HSEsol predicts that MgScGaO$_{4}$ [Imma] has a calculated widest gap near the Fermi level of 4.990 eV and a calculated gap between filled and empty levels of 4.990 eV.
PET-OMat-S (machine-learned potential) gives TaW$_{2}$Mo$_{2}$(100) surface [C2/m] (12.9-Å-thick slab) a surface energy of 3.42 J/m2.
LDA predicts that a neutral vacancy on the Nb sublattice in NbWSe$_{3}$Te [P3m1] (supercell size: 24 atoms) has a density of states within about 0.4 eV of the Fermi level of 0.354 states/eV per atom.
PBEsol predicts that the (11-20) surface of TiMoN2 [P-6m2] (7.0 Å film) has a density of states within about 0.2 eV of the Fermi level of 0.649 states/eV per atom.
r2SCAN+D3(BJ) gives In$_{3}$Al$_{3}$SbP$_{2}$As$_{3}$ [P31m] a Vickers hardness (empirical estimate) of 5.304 GPa, a longitudinal speed of sound in a polycrystal of 5.033 km/s, a transverse speed of sound in a polycrystal of 2.774 km/s and an elastic Debye temperature of 313.6 K.
r2SCAN predicts that InGaAl2N4 [Pm] (remark: doubtful: it includes the strain energy of another functional's geometry) has a formation energy of -0.92 eV/atom.
SevenNet-0 (machine-learned potential) gives Al2Ga4P3As3 [Cm] a shear modulus (Hill average) of 30.96 GPa, a Young's modulus (Hill average) of 81.13 GPa, a highest zone-centre vibration of the computed cell of 381.3 cm⁻¹, an energy of mixing from Ga2PAs and Al2PAs in the P3m1 structure of -6.454 meV/atom, a Poisson's ratio (Hill average) of 0.310 and a Vickers hardness (empirical estimate) of 4.675 GPa.
PBE predicts that a (001) surface slab of Au (approximately 12 Å thick, with Ta on the outermost Au sites) has a density of states within about 0.2 eV of the Fermi level of 1.233 states/eV per atom.
PBE+SOC gives a sheet of MoReS4 [Pm] (2 layers) a work function of 4.45 eV.
LDA gives the (010) surface of Ni2PI [Cm] (7.4 Å film) a work function of 5.10 eV.
PBEsol predicts that cubic BP(110) surface (4.8-Å-thick slab) has a mean distance to the nearest neighbour of 1.921 Å, a distance between the film's outermost nuclei of 3.522 Å and a shortest distance between two atoms of 1.913 Å.
PBE predicts that In2AlGaO6 [Cm] has a formation energy of -1.88 eV/atom.
PBEsol gives Ca$_{2}$AgZn [Amm2] a lattice constant a of 4.351 Å, a lattice constant b of 4.212 Å, a lattice constant c of 11.24 Å, a density of 4.086 g/cm³, a mean distance to the nearest neighbour of 2.903 Å and a shortest distance between two atoms of 2.658 Å.
PBE gives wurtzite MgO [P63mc] (remark: doubtful: it includes the strain energy of another functional's geometry) a formation energy of -2.45 eV/atom. As measured, MgO (phase not stated) has a formation enthalpy of -146.1 kcal/mol (291 K, possibly amorphous, state uncertain).
PBE0@PBE predicts that rock-salt RbBr has a calculated band gap of 6.26 eV. Experimentally, it has a band gap of 7.2 eV.
RPBE predicts that WTiN$_{2}$(11$\bar{2}$0) surface [P$\bar{3}$m1] (8.6-Å-thick slab) has a density of states within about 0.2 eV of the Fermi level of 0.455 states/eV per atom.
PBE predicts that chalcopyrite CuGaSe$_{2}$(110) surface (8.1-Å-thick slab) has a calculated band gap of 1.00 eV. In experiments on bulk CuGaSe2 (chalcopyrite, I-42d), the band gap is 1.73 eV (low temperature).
MS2 gives ZrV2Si6 [C222] (remark: doubtful: it includes the strain energy of another functional's geometry) a formation energy of -0.32 eV/atom.
HSE06@PBE gives wurtzite ZnS(11$\bar{2}$0) surface (7.7-Å-thick slab) an ionization potential of 7.06 eV. Experimentally, ZnS (phase not stated) has an ionisation energy of 7.5 eV (photothreshold).
PBEsol predicts that a neutral Al-on-Nb antisite defect in Nb$_{6}$AlGa [Pm$\bar{3}$] (32-atom cell, chemical potentials of the pure elements) has a formation energy of -0.46 eV.
LDA gives face-centered cubic Rh(110) surface (8.0-Å-thick slab) a calculated band gap of 0.00 eV. Experimentally, bulk Rh (Fm-3m) has a band gap of 0 eV (a metal, no gap).
PBEsol predicts that N substituting for C in Mo2GaC MAX phase [P63/mmc] (25% N) has a lattice constant a of 3.035 Å, a lattice constant c of 13.02 Å, a mean distance from the doped site to its 6 nearest neighbours of 2.080 Å and a change in volume per atom of -0.057 %.
PBEsol gives Cu$_{6}$GaSn [P$\bar{6}$m2] a density of states within about 0.4 eV of the Fermi level of 0.281 states/eV per atom.
PBE predicts that Nb replacing vanadium in VMoC [Cm] (25% Nb doping, +1% biaxial strain in the (11$\bar{2}$0) plane) has a density of states within about 0.4 eV of the Fermi level of 0.497 states/eV per atom.